Simulation summary

## wurtzite zinc sulfide
GGA-PBEsol results
remark: doubtful
lattice thermal conductivity κL along c at 300 K: 42.97 W/(m·K)
average κL at 300 K (isotopically pure): 49.45 W/(m·K)
experiment: ZnS (F-43m): thermal conductivity = 27.2 W/(m K) (298 K, multispectral-grade CVD)

## ZB gallium arsenide, ε_biax = +3% in the (001) plane
GGA-PBE results
calculated E_gap: 0.00 eV
experiment: unstrained GaAs (sphalerite, F-43m): band gap = 1.42 eV (298 K)

## GaBP2 (P3m1), at 1.5 GPa
GGA-PBEsol results
remark: without LO-TO splitting
highest optical phonon frequency at Γ: 715 cm⁻¹

## rock-salt strontium sulfide (Fm-3m, #225), ε_biax = +0.75% in the (001) plane
GGA-PBE results
directional harmonic mean hole mass ⟨1/mh*⟩⁻¹: 0.526 mₑ

## hexagonal diamond Si (P63/mmc), at 2 GPa
GGA-PBEsol results
a: 3.797 Å
cell parameter along the c axis: 6.282 Å
crystallographic density Dx: 2.378 g/cc
mean distance to the closest neighbouring atom: 2.331 Å
min. Si–1NN distance: 2.331 Å
distance from Si to its farthest first-shell neighbor: 2.348 Å
experiment: Si (Fd-3m) at ambient pressure: density = 2.33 g/cm³ (bulk); Si (δ, hP4, P63/mmc) at ambient pressure: a = 3.8, c = 6.28 Å (metastable, decompressed from β-Si)

## hexagonal IrAg (P-6m2, #187)
GGA-PBEsol results
crystallographic density Dx: 16.37 g/cc
mean distance to the closest neighbouring atom: 2.718 Å
a: 2.718 Å
cell parameter along the c axis: 4.759 Å
⟨dNN⟩ (Ag site, 12-fold coordination): 2.784 Å

## trigonal In2AlSb3 (P3m1, #156)
GGA-PBEsol results
remark: without LO-TO splitting
highest optical phonon frequency at Γ: 307 cm⁻¹

## tetragonal Cd2MgS2Se (I-4m2, #119)
PET-MAD-S 1.6 (machine-learned potential) results
formation energy from the elements: -1.08 eV/atom

## CrB-type calcium monosilicide
GGA-PBEsol results
DOS within ~0.2 eV of EF: 0.463 states/eV per atom
mean magnitude of the group velocity on the Fermi surface: 3.733 10⁵ m/s
ħω_p (directional average): 3.000 eV
mean ρ0 × λ over crystal directions: 24.68 10⁻¹⁶ Ω m²

## tetragonal TiNbWAl5 (P4/mmm, #123)
GGA-PBE results
atomic volume: 16.1 Å³ per atom

## trigonal SrMg2N2 (P-3m1, #164), cell parameters taken from CaMg2N2
HSE results
calculated direct band gap: 3.575 eV

## orthorhombic disilicon dinitride oxide (Cmc21, #36), at 6 GPa
AM05 results
atomic volume: 11.2 Å³ per atom
experiment: Si2N2O (Cmc21) at ambient pressure: volume = 11.82 Å³/atom (diffraction)

## zinc-blende gallium phosphide, cell parameters taken from AlP
GGA-PBEsol results
directional harmonic mean hole mass ⟨1/mh*⟩⁻¹: 0.200 mₑ
experiment: unstrained GaP (F-43m): hole mass = 0.67 m_e (300 K)

## AlB2-type titanium diboride (P6/mmm, #191), ε_biax = +1% in the (0001) plane
PET-OMat-S (machine-learned potential) results
remark: without LO-TO splitting
highest optical phonon frequency at Γ: 846 cm⁻¹

## β-cadmium indium selenide (I-4, #82)
PET-OMat-S (machine-learned potential) results
atomic volume: 30.5 Å³ per atom

## wurtzite aluminum nitride, +1% uniaxial deformation along [11-20]
GGA-PBEsol results
calculated direct band gap: 4.005 eV
experiment: unstrained AlN (wurtzite, P63mc): band gap = 6.2 eV (298 K)